First-principles data

| Compound | Space group | Method | Result | experiment |
|---|---|---|---|---|
| Ba2Mg(BO3)2 | R-3m | r²SCAN | modulus of elasticity in shear 28 GPa; Young's modulus E 76 GPa | - |
| LiY2IrI2 | R-3m | a learned potential, which relaxed it where DFT didn't | MLFF-relaxed volume 27.37 Å^3/atom; ΔE$_f$ (MLIP-only relaxation) -1.091 eV/atom; energy above hull after MLIP-only relaxation 102 meV atom⁻¹ | - |
| Be3WN4 | I-42m | r²SCAN | ΔH$_f$ -1.0 eV/atom | - |
| Ba$_3$Cu$_2$Si$_4$ | P$\bar{6}$2m, no. 189 | r2SCAN+rVV10 | ΔH$_f$ -0.4 eV/atom | - |
| BeAlF$_5$ | C2/c, no. 15 | r2SCAN+rVV10 | net magnetic moment μ 0.0 μB/atom | - |
| LuCd$_2$ | P6/mmm, no. 191 | r²SCAN | atomic volume 23 Å^3/atom | - |
| LaIr$_2$GeSi | I4mm, no. 107 | r²SCAN | bulk resistivity at room temperature 17 μΩ-cm | - |
| silver tetrachloroaurate (AgAuCl$_4$) | C2/c, no. 15 | HSE06+D3 | ΔH$_f$ -0.5 eV/atom | - |
| hexagonal yttrium oxide sulfide | - | HSE | calculated band gap E$_g$ 4.2 eV | band gap = 4.6 eV |
| BiScMoO$_6$ | Pca2$_1$, no. 29 | r²SCAN | electronic dielectric constant 5.43; minimum optical phonon frequency at q = 0 49 1/cm; highest optical phonon frequency for q → 0 including the nonanalytic term 914 1/cm; average frequency ω$_{avg}$ of the polar lattice vibrations 128 1/cm | - |
| tungsten sulfoselenide (WSeS) | P$\bar{3}$m1, no. 164 | derived from a calculation of masses (PBEsol's bands fitted to HSE06's, with spin-orbit coupling) | limited electron m*$_{DOS}$ (HSE06) 1.98 m_0 | - |
| ErNb$_3$C$_4$ | R$\bar{3}$m, no. 166 | r²SCAN | atomic volume 12 Å^3/atom | - |